Task: estimate the N12 result for BeHg3Te4 (P-4m2).
Answer: volume per atom 31.7 Å³ per atom

Task: estimate the LDA result for TiNi$_5$Sb (#123) (in the unit cell of TiPd$_5$Sb).
Answer: density of states within about 0.2 eV of the Fermi energy 0.604 states/eV per atom

Q: What does AK13 give for CsKAuP (#11)?
A: The m$_e$* is 0.47 m_e.

Task: estimate the PBEsol result for CaLaNS (#160).
Answer: volume per atom 20.1 Å³ per atom

Task: estimate the MACE-MPA-0 (machine-learned potential) result for TiAu$_2$Zn (#123).
Answer: volume per atom 16.7 Å³ per atom

Q: What does RPA@r2SCAN give for HfTiCoNi (#38)?
A: The enthalpy of formation is -0.31 eV/atom.

As measured, unstrained VPt (P4/mmm) has a = 2.694, c = 3.88 Å (diffraction).
Task: estimate the r2SCAN result for L10 VPt (biaxially strained by +3% in the (100) plane).
Answer: cell parameter along the c axis 4.003 angstrom, volumetric mass density 13.90 g/cm³, average distance from each atom to its closest neighbor 2.656 angstrom, shortest Pt nearest-neighbour distance 2.656 angstrom, longest Pt bond length in the first coordination shell 2.771 angstrom and out-of-plane strain ε$_⊥$ for the (100) orientation -1.051 %

Task: estimate the BEEF-vdW result for Ba$_2$Au$_3$ (#166).
Answer: volume per atom 34.0 Å³ per atom

Q: What does PBEsol on HSE06 bands + spin-orbit coupling give for SiGe (#51) (at 3 GPa) (remark: doubtful)?
A: The electron mobility (directional average, 300 K) is 710.2 cm2/V·s and the μ$_p$ at 300 K (isotropic average) is 2837 cm2/V·s.

Task: estimate the PET-OMat-S (machine-learned potential) result for RbAgAu$_2$Se$_2$ (#12).
Answer: Hill shear modulus 4.36 GPa, VRH Young's modulus 11.31 GPa, Poisson's ratio (Hill) 0.297, longitudinal wave velocity of the polycrystalline aggregate 1.546 km/s, shear sound speed (polycrystalline) 0.831 km/s and Debye temperature from elastic constants 86.42 K

Task: estimate the HSEsol+SOC result for La$_2$Pd$_2$GeAs (#187).
Answer: volume per atom 22.1 Å³ per atom

Q: What does PBE0-1/3 give for Sn$_3$Si$_2$Ge (#44) (biaxially strained by -0.5% in the (001) plane)?
A: The calculated bandgap is 1.84 eV.

Q: What does SOGGA11 give for Sn$_3$Ge$_3$Pb$_2$ (#160)?
A: The calculated bandgap is 0.00 eV.

Q: What does r2SCANh give for Cd$_3$HgSTe$_3$ (#6)?
A: The volume per atom is 32.4 Å³ per atom.

Task: estimate the LDA result for ZrSnS2Te2 (P3m1) (+1.5% uniaxial strain along [11-20]).
Answer: volume per atom 25.5 Å³ per atom

Q: What does r2SCAN+D4 give for SrMg$_2$TeO$_6$ (#148) (at 2.5 GPa)?
A: The wavenumber of the lowest-lying optical phonon at the Brillouin zone centre (negative if imaginary) is 103.8 cm-1, the average high-frequency dielectric constant is 3.181, the n$_∞$ (orientational average) is 1.784 and the n$_e$ − n$_o$ is 0.045.